DFT results

We ran BEEF-vdW on SSb (C2/c) (under 3 GPa) and found that its volume is 26.0 Å³/atom.
We ran Tersoff (force field) on SiGe3 (P3m1) and found that its volume is 21.9 Å³/atom.
We ran PET-OMat-S (machine-learned potential) on CdTiO3 (Pnma) and found that its volume is 11.4 Å³/atom. When CdTiO3 (Pna21) is measured, the volume is 11.03 Å³/atom (diffraction).
When zirconium digermanide (P4/nmm) is calculated with PET-OMAD-S (machine-learned potential), the volume is 18.5 Å³/atom. Experimentally, ZrGe2 (Cmcm) has a volume of 17.78 Å³/atom (diffraction).
We ran r²SCAN on AgIn2NaTe4 (I-42m) and found that its volume is 35.9 Å³/atom.
When CH3Cl3Sn (Pnma) is calculated with r2SCAN+D3(BJ), the volume is 19.5 Å³/atom. Experiment gives CH3Cl3Sn (Pnma) a volume of 20.38 Å³/atom (293 K, diffraction).
When BiLi (P6_3/mmc) is calculated with TPSS, the volume is 23.0 Å³/atom.
We ran r2SCAN+D3(BJ) on MoS4Te2W2 (Cm) (uniaxial strain ε = -1% along [010]) and found that its volume is 20.3 Å³/atom.